First-principles data

1. ordered Sn₀.₂₅Ge₀.₇₅S₀.₅Se₀.₅ [Imm2, #44]: DFT-PBE d_max from S to its first coordination shell 2.426 Å
2. CRu₂Te [Pmn2₁, #31]: LAK DOS within ~0.2 eV of E_F 0.471 states/eV per atom
3. CuAl2-type FeZr₂, +1% uniaxial strain along [100]: DFT-r2SCAN unit cell dimension c 5.742 Å, theoretical density 7.092 g/cm³, average nearest-neighbor distance 2.687 Å, distance from zirconium to the closest atom in its first coordination shell 2.687 Å, d_max from Zr to its first coordination shell 2.713 Å, mean ε_trans -0.409 %; vs observed: unstrained FeZr2 (Al2Cu type, I4/mcm): a = 6.385, c = 5.596 Å
4. HgZn3O4 [P3m1]: DFT-HSE06 theoretical direct band gap 0.762 eV
5. SnS₂ (stannic sulfide), nanosheet, +2% uniaxial strain along a shortest lattice vector: r²SCAN+D3(BJ) EA 5.3 eV
6. CaPbSn2O6 [Amm2]: HSE06@PBE theoretical E_g 2.6 eV
7. spinel cadmium gallium oxide [Fd3̄m, #227], -1% uniaxial strain along [110]: HSE06@PBE theoretical E_g 3.0 eV; vs observed: unstrained CdGa2O4 (Fd-3m): band gap = 3.5 eV (powder, diffuse reflectance)
8. α-trisilicon tetranitride: HSEsol theoretical E_g 6.0 eV; vs observed: optical gap = 5.6 eV (powder, diffuse reflectance edge)
9. full-Heusler Co₂FeSi: DFT-r2SCAN DOS within ~0.2 eV of E_F 0.173 states/eV per atom, avg. Fermi velocity v_F 9.162 10⁵ m/s, near-E_F spin polarization 65.47 %, maximum atom-resolved spin moment 3.088 Bohr magnetons; vs observed: ordered moment = 2.6 μB (L2_1 full Heusler, for Fe, 300 K, XMCD at L2)
10. ordered AlSe₀.₇₅S₀.₂₅ [P3m1, #156]: DFT (LDA) theoretical E_g 1.1 eV
11. Ni3Cu [Pmmm]: DFT-PBEsol E_form 0.0 eV atom⁻¹
12. ordered Ba₀.₅Sr₀.₅ZrO₃ [Fm3̄m, #225]: HSE06@PBE theoretical E_g 5.1 eV
13. AsGa₇N₆ [R3m, #160]: DFT (LDA) E_form -0.6 eV atom⁻¹
14. Cu₂O₃Sr [Cmmm, #65], -3% biaxial strain in the (001) plane: DFT-PBE (remark: doubtful) lattice strain perpendicular to the (001) planes 2.400 %
15. ordered K₀.₅Na₀.₅ZnF₃ [Fm3̄m, #225]: PET-OMAD-S (machine-learned potential) volume 13 Å³ per atom
16. 4H-carborundum, +2.4% biaxial strain in the (0001) plane: DFT (LDA) theoretical direct band gap 3.193 eV; vs observed: unstrained SiC (3C, F-43m): smallest direct gap = 6.0 eV (298 K)
17. Mo₃ReS₈ [Pmm2, #25], -1.6% biaxial strain in the (010) plane: r²SCAN+D3(BJ) DOS within ~0.4 eV of E_F 0.228 states/eV per atom, E_strained − E_unstrained 6.868 meV/atom, mean in-plane normal stress in the tension-positive convention -3.924 GPa
18. ordered GeS₀.₅Se₀.₅, nanosheet: rev-vdW-DF2 EA 3.7 eV
19. 2H-WSe2 [P63/mmc], +2% uniaxial strain along [11-20]: PBE+D3(BJ) E_strained − E_unstrained 4.412 meV/atom, uniaxial stress (+ tensile, − compressive) 3.526 GPa
20. ordered Sn₀.₅Si₀.₅O₂ [Pnc2, #30], +2.25% shear strain between [001] and [010]: MACE-MPA-0 (machine-learned potential) E_strained − E_unstrained 0.540 meV/atom, shear component of the stress tensor 0.766 GPa
21. HfPtS₂Se₂ [C2/m, #12], on the lattice of TiPtS2Se2: PBE+D3(BJ) average nearest-neighbor distance 2.472 Å, average of the 6 shortest interatomic distances from the Hf site 2.556 Å
22. NiSi₂ (nickel disilicide) [Fm3̄m, #225], +1% biaxial strain in the (110) plane: DFT-PBEsol theoretical E_g 0.0 eV
23. MoSSe [P6̄m2, #187]: HSE06@PBE theoretical E_g 1.2 eV; vs observed: MoSSe (P3m1): optical gap = 1.68 eV (film, 1 layer, photoluminescence)
24. CoPtSi₂W₈ [P422, #89]: revPBE theoretical E_g 0.0 eV
25. AlGa₂N₃ [P3m1, #156], P3m1 order with 33% unlike pairs: DFT-PBEsol volume 11 Å³ per atom
26. CaGa₃H₃Sn₃Sr₂ [R3, #146]: PET-OMat-S+D3(BJ) (machine-learned potential) frequency of the lowest Γ-point optical mode (negative values denote imaginary frequencies) 72.79 cm^-1
27. wurtzite gallium monophosphide [P6₃mc, #186]: GFN1-xTB (tight binding) incompressibility 69 GPa; vs observed: GaP (zincblende, F-43m): bulk modulus = 88.7 GPa
28. CuNaSe [P4/nmm, #129], +1% uniaxial strain along [110]: CHGNet 0.3.0 (machine-learned potential) frequency of the lowest Γ-point optical mode (negative values denote imaginary frequencies) 41.55 cm^-1
29. rutile hafnium dioxide [P4₂/mnm, #136], +3.6% uniaxial strain along [100], other dimensions held: DFT-PBEsol (remark: without LO-TO splitting) ω_max(Γ) 753 cm^-1; vs observed: unstrained HfO2 (monoclinic, P21/c): highest zone-centre phonon = 774 cm⁻¹ (highest Raman-active mode, Raman spectroscopy)
30. ReS₄W [Cm, #8], +3% biaxial strain in the (100) plane: r²SCAN+D3(BJ) volume 18 Å³ per atom
31. Al₆NbW [C2/m, #12]: DFT-PBEsol theoretical density 5.967 g/cm³, average nearest-neighbor distance 2.683 Å, a-axis length 9.210 Å, b-axis lattice constant 3.859 Å, unit cell dimension c 7.526 Å, conventional-cell β 114.1 °
32. ordered AgTa₀.₅Nb₀.₅O₃ [R3, #146]: PW91 E_form -2.0 eV atom⁻¹